Calculated properties

Formula & Space group & Method & Atomic volume [Å³/atom] & measured \\
\hline
Lu & P63/mmc & PET-MAD-S 1.6 (machine-learned potential) & 28 & volume 29.50 Å³/atom (diffraction) \\
Na9 Sn4 & Cmcm & DFT-PBE & 29 & volume 28.99 Å³/atom (diffraction) \\
CsNaHI & P4mm & SevenNet-l3i5+D3(BJ) (machine-learned potential) & 36 & - \\
Cu3 Ni1 & Cmmm & PET-OMat-S (machine-learned potential) & 12 & - \\